Calculated properties

crystal, space group, case, functional, remark, result, lab value
CrMn2Cl6, #136, -, r2SCAN+U, -, V/N 23 Å^3/atom, -
CaLiClF2, #129, -, r2SCAN meta-GGA, -, computed band gap 5.6 eV, -
MoTiBr2Cl4, #5, -, r2SCAN+U+rVV10, -, magnetic moment per atom 0.0 μB per atom, -
V4Cu3S8, #8, -, r2SCAN meta-GGA, the magnetic order is undecided, magnetic moment per atom 0.0 μB per atom, -
BiCsTe2, #194, -, r2SCAN+rVV10, -, magnetic moment per atom 0.0 μB per atom, -
Ni3Ca2F12, #148, -, PBE+U, -, computed band gap 1.6 eV, -
Rh5Th2B4, #69, -, r2SCAN meta-GGA, -, V/N 14 Å^3/atom, -
orthorhombic NiGe, #62, -, r2SCAN meta-GGA, -, V/N 13 Å^3/atom, volume = 13.40 Å³/atom (diffraction)
NiFe2TiSi3, #12, -, r2SCAN meta-GGA, -, max. atomic moment 1.28 μB; magnetization 0.00 T; absolute spin polarisation at the Fermi level 0.0 %; energy of the lowest non-ferromagnetic order relative to the ferromagnetic state -48.1 meV per magnetic atom, -
KPbFe2O3F3, Pc, transition: Néel, "r2SCAN+U fit to orders, Monte Carlo", -, antiferromagnetic ordering temperature T_N by total-energy mapping 601 K, -
VLi3O4, #215, -, r2SCAN meta-GGA, -, V/N 10 Å^3/atom, VLi3O4 (Pmn21): volume = 10.65 Å³/atom (diffraction)
V2O3F3, P1, -, r2SCAN+U, -, magnetic moment per atom 0.0 μB per atom, -